Computed values

With PBEsol, we obtain for TaNb3AsBi3 (Pmm2) (+1.2% strain applied along the [010] axis) a theoretical band gap of 0.00 eV.
With SOGGA, we obtain for InGa2P2Sb (Cm) a theoretical band gap of 0.47 eV.
Calculations on PtAl (P4/nmm) with HSE12s yield a theoretical band gap of 0.00 eV. When PtAl (P213) is measured, the band gap is 0 eV (a metal, no gap).
Calculations on RhAlCu6 (P4/mmm) with WC yield a theoretical band gap of 0.00 eV.
With HSE06, we obtain for PbGe2Br6 (C2/m) a theoretical band gap of 4.02 eV.
Calculations on stannite-type Cu2HgSnTe4 ([110]–[001] shear strain: +1.5%) with rMS-RPBEl yield a theoretical band gap of 0.00 eV.
With MS2, we obtain for Cs2KLuCl6 (Fm-3m) a theoretical band gap of 5.88 eV.
With vdW-DF3-opt1, we obtain for BaZrAs2O8 (C2/m) a theoretical band gap of 3.49 eV.
With PBEsol+U, we obtain for Mn2YBiO6 (R3) (remark: doubtful: so small a gap may close between the k-points) a theoretical band gap of 0.04 eV.
With SG4, we obtain for rock-salt SrO (Fm-3m) (+0.5% uniaxial strain along [110]) a theoretical band gap of 3.13 eV. Measurements on unstrained SrO (Fm-3m) find a band gap of 5.7 eV.
Calculations on Mg2SiO4 (P-3m1) (+2.4% strain along [1-100], no Poisson relaxation) with HSE06 yield a theoretical band gap of 6.50 eV. When unstrained Mg2SiO4 (forsterite, Pnma) is measured, the band gap is 8.4 eV (single crystal).
Calculations on LaSeF (P-6m2) with DD-r²SCANH+SOC yield a theoretical band gap of 2.53 eV. In the lab, LaSeF (P4/nmm) shows a band gap of 2.3 eV (powder, diffuse reflectance).
With DD-r²SCANH, we obtain for BaTiTa2O8 (P-3m1) (in the BaTiV2O8 lattice) a theoretical band gap of 5.82 eV.
Calculations on MoFe3Si2 (P4/mmm) (+1.6% uniaxial strain along [001]) with LDA (VWN) yield a theoretical band gap of 0.00 eV.
Calculations on La3RuSb (Pm-3m) with HSE06 yield a theoretical band gap of 0.00 eV.
With BEEF-vdW, we obtain for Cu3Nb2O8 (P-1) (remark: not the ground state) a theoretical band gap of 0.00 eV. Measurements on Cu3Nb2O8 (P-1) find a band gap of 2.5 eV (film, 145 nm, 295 K, UV-vis absorption edge).
Calculations on NaRuF6 (R-3) with r²SCAN+SOC yield a theoretical band gap of 2.01 eV.
Calculations on RuCoGaGe (F-43m) with AM05 yield a theoretical band gap of 0.00 eV.
With HSE06, we obtain for CaLa2PtO (P4/mmm) a theoretical band gap of 0.00 eV.
With HSE06, we obtain for PdInAgCu (P4mm) (in the PdAuAgCu lattice) a theoretical band gap of 0.00 eV.
With r²SCAN, we obtain for Cd2Hg2Se3Te (Pm) (remark: doubtful: the gap is so narrow that the bands may be crossed or inverted) a theoretical band gap of 0.03 eV.
Calculations on Mg4ZnSSe4 (R3m) with HSE06 yield a theoretical band gap of 3.06 eV.
Calculations on La2TiO5 (Cmcm) with AM05+U yield a theoretical band gap of 3.37 eV.
With HSE06, we obtain for CdSn2Se2Te (P3m1) ((0001)-plane biaxial strain: -3%) a theoretical band gap of 0.00 eV.
With HSE06, we obtain for Zn3S2Se (I-4m2) ((100)-plane biaxial strain: -0.5%) a theoretical band gap of 2.96 eV.
Calculations on NaLiLaYTe4 (P2/m) with HSE06 yield a theoretical band gap of 1.84 eV.
Calculations on Y2ScInN4 (Pmmm) with r²SCAN yield a theoretical band gap of 1.12 eV.
Calculations on GeTe2 (P-3m1) (in the PtTe2 lattice) with HSE06 yield a theoretical band gap of 0.00 eV. As measured, GeTe2 (phase not stated) has an optical gap of 0.7 eV (film, crystallised by annealing at 200 C, 100 nm thick, Tauc plot).
With LAK, we obtain for BeZnS2 (P-4m2) (+3% strain along [001], no Poisson relaxation) a theoretical band gap of 3.93 eV.
Calculations on CaTiNi2 (P4/mmm) with PBEsol+SOC yield a theoretical band gap of 0.00 eV.
With HSE12, we obtain for SrMgAl3 (I-4m2) a theoretical band gap of 0.00 eV.
Calculations on Rb3TlCl4 (I4/mmm) (+1.5% biaxial strain in the (100) plane) with mTASK yield a theoretical band gap of 6.28 eV.